Computed values

Within WC, Ti2InAl (space group I-4m2) is found to have a density of states N(E) averaged over approximately E_F ± 0.2 eV of 0.527 states/eV per atom and a Fermi-surface average of v_F of 2.516 10⁵ m/s.

rhombohedral YRb3I6 (space group R-3) was studied in HSE, where its atomic volume equals 52.4 Å³ per atom.

rhombohedral In2Y2S (space group R-3m) was studied in DFT-LDA, where its density of states N(E) averaged over approximately E_F ± 0.2 eV equals 0.640 states/eV per atom.

Within PBEsol+D3(BJ), CsMg4P2As (space group P4/mmm) is found to have an atomic volume of 23.9 Å³ per atom.

monoclinic ordered MoSe0.5Te1.5 (space group Pm) (under uniaxial strain of +3% in the [100] direction, other dimensions fixed) was studied in vdW-DF2, where its density of states N(E) averaged over approximately E_F ± 0.2 eV equals 0.361 states/eV per atom, its elastic strain energy equals 8.340 meV/atom and its uniaxial stress σ (positive in tension) equals 3.073 GPa.

Within optB88-vdW, hexagonal Ga6ScY2 (space group P6/mmm) is found to have a density of states N(E) averaged over approximately E_F ± 0.2 eV of 0.500 states/eV per atom.

monoclinic Mo3S3Se2Te (space group Cm) (-0.75% isotropic strain within the (001) plane) was studied in r²SCAN+D3(BJ), where its largest S–ligand distance in the first coordination shell equals 2.411 Å and its ε_⊥ (normal to the (001) plane) equals 0.444 %.

Experiment gives ZnSiN2 (Pna21) a refractive index of 2.179 (film, at 676.4 nm, in the basal plane, TE min guided mode, assumed to be n_x). Within HSE06+BSE, ZnSiN2 (space group I-42d) (+1% biaxial strain in the (001) plane) is found to have a refractive index at λ = 589 nm from the Bethe–Salpeter equation of 2.342.

Within MS2, hexagonal In2Ti6P (space group P-62m) is found to have a density of states N(E) averaged over approximately E_F ± 0.2 eV of 0.776 states/eV per atom.

Within r²SCAN, NaLiRaSnSe4 (space group I-4) (+1.2% uniaxial strain along [001]) is found to have a mean lateral strain ε_lat of -0.304 %.

Experimentally, LiSrAs (Pnma) has a volume of 23.13 Å³/atom (295 K, diffraction). Within GGA-PBEsol, hexagonal LiSrAs (space group P-6m2) is found to have an atomic volume of 23.4 Å³ per atom.

Within HSE06+D3, SiBiS3 (space group P-31m) is found to have a lowest ω_opt(Γ) (< 0 if imaginary) of 27.57 cm^-1.

Within MEAM (force field), tetragonal CoFe2 (space group I4/mmm) is found to have a lowest ω_opt(Γ) (< 0 if imaginary) of 256.0 cm^-1.

Within HSE, Hf2V3Pt (space group R-3m) is found to have a density of states N(E) averaged over approximately E_F ± 0.2 eV of 0.621 states/eV per atom, a G_H of 81.98 GPa, a Hill-averaged Young's modulus of 215.6 GPa, an elastic constant C11 of 283.4 GPa, an elastic constant C12 of 138.3 GPa and an elastic constant C13 of 142.7 GPa.

Within r²SCAN+D3(BJ), trigonal Pt3SeS5 (space group P3m1) is found to have a lowest ω_opt(Γ) (< 0 if imaginary) of 27.81 cm^-1.

orthorhombic Mn3FeB2 (space group Fmm2) ((001)-plane biaxial strain: +2%, cell clamped out of plane) was studied in DFT-LDA, where its density of states N(E) averaged over approximately E_F ± 0.2 eV equals 1.098 states/eV per atom, its elastic strain energy equals 15.39 meV/atom and its mean in-plane stress (negative in compression) equals 14.25 GPa.

Within mBEEF, orthorhombic CoMnLa2Si6 (space group Amm2) is found to have an atomic volume of 16.7 Å³ per atom.

cubic ordered Mg0.75Cd0.25 (space group Fm-3m) (keeping the Mg3Nd lattice) was studied in SOGGA, where its lowest ω_opt(Γ) (< 0 if imaginary) equals 81.56 cm^-1.

monoclinic SnInAg8Au2 (space group Cm) was studied in r²SCAN, where its bulk modulus K equals 98 GPa.

monoclinic WCaO4 (space group P2/c) (+0.8% isotropic strain within the (100) plane) was studied in AM05, where its computed band gap E_g equals 3.33 eV.

Na3CuCl4 (space group I-42m) was studied in r²SCAN (remark: without LO-TO splitting), where its maximum zone-center phonon frequency (no LO-TO splitting) equals 221 cm^-1.

rhombohedral NbBSe (space group R-3m) (+0.75% [1-100] uniaxial strain) was studied in r²SCAN+rVV10, where its density of states N(E) averaged over approximately E_F ± 0.2 eV equals 0.204 states/eV per atom, its elastic strain energy equals 0.715 meV/atom and its uniaxial stress σ (positive in tension) equals 1.952 GPa.

Within SevenNet-l3i5 (machine-learned potential), orthorhombic Sn2Ge4SiC (space group Fmm2) is found to have a formation energy per atom of 0.35 eV/atom.

Within GGA-PBEsol, tetragonal Ga3La2Sc (space group P4/mmm) is found to have an elastic constant C33 of 101.3 GPa, an elastic constant C44 of 46.89 GPa, a Hill-averaged Poisson ratio of 0.289, a longitudinal wave velocity of the polycrystalline aggregate of 4.111 km s⁻¹, a shear sound speed (polycrystalline) of 2.240 km s⁻¹ and a θ_D from the mean sound velocity of 261.8 K.

Within HSE, tetragonal Li2BrClF8 (space group P-4) (remark: doubtful: it includes the strain energy of another functional's geometry) is found to have an alloy formation enthalpy from the I-4 parent compounds LiBrF4 and LiClF4 of 1.485 meV/atom.

KAgMgSeS (space group P-1) was studied in GGA-PBEsol, where its static k value equals 11.9.

In experiments on unstrained NbCuO3 (C2/m), the band gap is 2.0 eV. monoclinic NbCuO3 (space group C2/m) ((001)-plane biaxial strain: +2.4%, cell clamped out of plane) was studied in rev-vdW-DF2, where its computed band gap E_g equals 0.93 eV.

tetragonal CoFeEuP2 (space group I-4m2) was studied in optB88-vdW+U, where its density of states N(E) averaged over approximately E_F ± 0.2 eV equals 0.485 states/eV per atom, its spin polarization P close to the Fermi level equals 11.87 % and its maximum atom-resolved spin moment equals 6.729 Bohr magnetons.

Within HSE, hexagonal InKO2 (space group P63/mmc) is found to have a computed E_g^dir of 3.814 eV, a G_H of 51.59 GPa, a Hill-averaged Young's modulus of 131.9 GPa, an elastic constant C11 of 198.6 GPa, an elastic constant C12 of 78.14 GPa and an elastic constant C13 of 43.23 GPa.

Within GGA-PBEsol, Sn2Si2CGe3 (space group Amm2) (at 8 GPa) is found to have a lowest ω_opt(Γ) (< 0 if imaginary) of 15.80 cm^-1.

Within SevenNet-l3i5 (machine-learned potential), tetragonal RuIr5 (space group P4/mmm) is found to have an atomic volume of 14.4 Å³ per atom.

Within HSE, rhombohedral ordered Ga0.6Al0.4P0.4Sb0.6 (space group R3m) (remark: without LO-TO splitting) is found to have a maximum zone-center phonon frequency (no LO-TO splitting) of 429 cm^-1.